Q: What does PET-OMat-S (machine-learned potential) give for MgHgSe2 (P-4m2) (+3.6% biaxial strain in the (001) plane, other dimensions held) (remark: without LO-TO splitting)?
A: The highest optical phonon frequency at Γ is 233 cm^-1.

Task: estimate the optPBE-vdW result for titanium vanadium molybdenum nitride (Ti₂VMoN₂) (Imm2) (uniaxial strain ∥ [001]: -1%).
Answer: volume per atom 12.1 Å³ per atom

Q: What does PBEsol give for barium vanadium fluoride (BaV₂F₆) (P3̄1m) (remark: not the ground state)?
A: The magnetic moment is 0.67 Bohr magnetons per atom.

Q: What does HSE06 give for chalcopyrite silver aluminum sulfide (I4̄2d)?
A: The calculated band gap is 3.16 eV.
Measurements on AgAlS2 (I-42d) find a band gap of 3.13 eV (single crystal, room-temperature gap).

Task: estimate the OFR2 result for Sb2Al3P5 (I-4m2) (at 3 GPa).
Answer: volume per atom 22.3 Å³ per atom

Q: What does HSE06 give for silver vanadium fluoride (AgVF₆) (C2/m) (+2% [010] uniaxial strain, lateral dimensions fixed)?
A: The calculated band gap is 2.14 eV.

Q: What does LDA give for potassium aluminum germanide (KAlGe) (P6̄m2) (remark: doubtful: the gap is so narrow that the bands may be inverted)?
A: The hole eff. mass (directional harmonic avg.) is 0.418 m_e.

Task: estimate the PBEsol result for chalcopyrite MgSnAs₂ (I4̄2d) (remark: without LO-TO splitting).
Answer: highest optical phonon frequency at Γ 283 cm^-1

Task: estimate the r²SCAN result for GaAsO4 (F-43m).
Answer: effective mass of electrons 0.35 m_e

Q: What does PBEsol+DMFT give for the Ni-Al compound Ni₂Al (I4/mmm)?
A: The largest screened d-shell local moment in the paramagnetic phase is 0.091 μB, the largest instantaneous d-electron local moment is 0.972 μB and the mass enhancement factor is 1.407.

Task: estimate the r²SCAN result for BaMgCO₃F₂ (P6₃/m).
Answer: D_calc 4.324 g/cc, average nearest-neighbor distance 1.721 angstrom, length of lattice vector a 4.855 angstrom, unit-cell parameter c 9.769 angstrom and average Mg-site bond length (5 nearest neighbors) 2.008 angstrom

Task: estimate the HSE06 result for Al₃P₂Sb (I4̄m2) (+1% equibiaxial strain in (001)).
Answer: calculated band gap 1.70 eV